First-principles data

Formula  Symmetry  Case  lab value  Theory  Remark  top zone-centre optical mode [cm^-1]
SiGe  P3m1, No. 156  -  Si0.5Ge0.5 (diamond-type random alloy, Fd-3m): highest zone-centre phonon 490 cm⁻¹ (film, 300 K, Raman scattering)  DFT-r2SCAN  without LO-TO splitting  487
NaPS3  Immm, No. 71  -  -  DFT-r2SCAN  without LO-TO splitting  661
Be3MgSeTe3  R3m, No. 160  uniaxially strained by -0.8% along [0001]  -  DFT-HSE06  without LO-TO splitting  548
B20 RuGe  P213  +2% uniaxial strain along [111], other dimensions held  -  DFT-PBEsol  without LO-TO splitting  296